Calculated properties

LiRhSe<sub>2</sub> in P-3m1, neutral Ar<sub>i</sub>, 36-atom cell by DFT-PBEsol => median energy of the optical transitions 1.706 eV
MnGa<sub>3</sub> in P4<sub>2</sub>/mnm, neutral V<sub>Ga</sub> (2-fold site), 32-atom cell by DFT-PBEsol => largest shift of a host atom 0.217 Å
Zr<sub>2</sub>Se<sub>3</sub>Te in Cc by HSE06+D3 => computed band gap 0.6 eV
platinum dibismuthide in P-3m1, neutral O<sub>i</sub>, 27-atom cell, Bi-rich by TM (remark: doubtful: it includes the strain energy of another functional's geometry) => formation energy -1.0 eV
BiAs<sub>3</sub>Se<sub>6</sub>(010) surface in P2<sub>1</sub>/m, 7.7 Å film by HISS => computed band gap 1.3 eV
Y5Si3 in Fmmm, Al substituting for Si (10-fold site), 1 in 12 by DFT-HSE06 => density of states within about 0.4 eV of the Fermi level 0.760 states/eV per atom
VMoAs<sub>4</sub>(010) surface in Cm, 8.2 Å film by DFT-r2SCAN => mean distance to the nearest neighbour 2.500 Å, distance between the film's outermost nuclei 6.968 Å, shortest distance between two atoms 2.400 Å
In<sub>4</sub>HgTe<sub>3</sub>(010) surface in P2/c, 8.7 Å film by DFT-PBEsol => density of states within about 0.2 eV of the Fermi level 0.363 states/eV per atom
Zr6AlN in R-3, (11-20) surface, 12.6 Å film by N12 => work function 3.3 eV
BaCu<sub>3</sub>O<sub>4</sub> in Cmmm, Li<sub>Cu</sub> (site 1 of 2), 8.33% Li by DFT-r2SCAN => lattice constant a 5.490 Å, lattice constant b 10.98 Å, lattice constant c 3.948 Å, mean distance from the doped site to its 4 nearest neighbours 1.992 Å, change in volume per atom -0.400 %
IrRh2Al3 in P4/mmm by PET-MAD-S 1.6 (machine-learned potential) => lowest optical phonon at the zone centre (negative if imaginary) 97.65 cm⁻¹
HfCoSi(001) surface in Pnma, 7.0 Å film by HISS => density of states within about 0.2 eV of the Fermi level 0.685 states/eV per atom
bismuth selenobromide, neutral V<sub>Bi</sub> in a sheet, 36-atom cell, from the pure elements by DFT-r2SCAN => formation energy 4.4 eV
Hf<sub>2</sub>Zr<sub>2</sub>S<sub>3</sub>Se<sub>5</sub> in P1, neutral V<sub>S</sub> (site 2 of 3), 48-atom cell by MS0 (remark: doubtful: the moment doesn't fit the electron count, so bands are partly filled on this k-mesh) => net spin moment of the cell 1.025 μB, largest spin moment on one atom 0.264 μB
4H(a)-tantalum diselenide, Nb<sub>Ta</sub> (site 1 of 3), 1 in 12 by r2SCAN+D3(BJ) => density of states within about 0.4 eV of the Fermi level 0.645 states/eV per atom
W4STe7 in Cm, Bi substituting for Te (site 2 of 7), 1 in 14 by r2SCAN+rVV10 => lattice constant a 28.65 Å, lattice constant b 3.505 Å, lattice constant c 6.065 Å, mean distance from the doped site to its 3 nearest neighbours 2.866 Å, change in volume per atom -0.031 %
beta-PbO2 in P42/mnm, Lu substituting for Pb, 25% Lu by DFT-r2SCAN => computed widest gap near the Fermi level 0.221 eV, computed gap between filled and empty levels 0.000 eV; vs expt.: undoped PbO2 (β, P42/mnm): optical gap 1.7 eV
Au<sub>3</sub>AgCu<sub>2</sub>(101) surface in P4/mmm, 10.9 Å film by DFT-HSE06 => density of states within about 0.2 eV of the Fermi level 0.241 states/eV per atom
Zr<sub>2</sub>TaTe<sub>6</sub> in C2/m by r2SCAN+D3(BJ) => lattice constant a 15.14 Å, lattice constant b 3.868 Å, lattice constant c 9.533 Å, density 7.095 g/cm³, mean distance to the nearest neighbour 2.847 Å, β of the conventional cell 108.8 °
Ga<sub>2</sub>SnI<sub>6</sub> in R3, 2D sheet, 4 layers by DFT (LDA) => ionization energy 6.0 eV
CdHg<sub>3</sub>ZnS<sub>5</sub> in Cm, neutral V<sub>S</sub> (site 2 of 5), 30-atom cell, from the pure elements by OFR2 (remark: doubtful: it includes the strain energy of another functional's geometry) => formation energy 1.6 eV
Mg<sub>4</sub>Cd<sub>3</sub>Hg<sub>3</sub>S<sub>2</sub>Se<sub>8</sub> in Pm by M06-SX (remark: doubtful: it includes the strain energy of another functional's geometry) => energy of mixing from Mg2Cd3SSe4 and Mg2Hg3SSe4 in the R3m structure 0.333 meV/atom
calcium hexafluorotitanate in Fm-3m by DFT-PBEsol => volume 17 Å³/atom; vs expt.: CaTiF6 (R-3m): volume 16.99 Å³/atom (diffraction)
RhCo<sub>3</sub> in P6<sub>3</sub>/mmc by MACE-MPA-0 (machine-learned potential) => lowest optical phonon at the zone centre (negative if imaginary) 93.83 cm⁻¹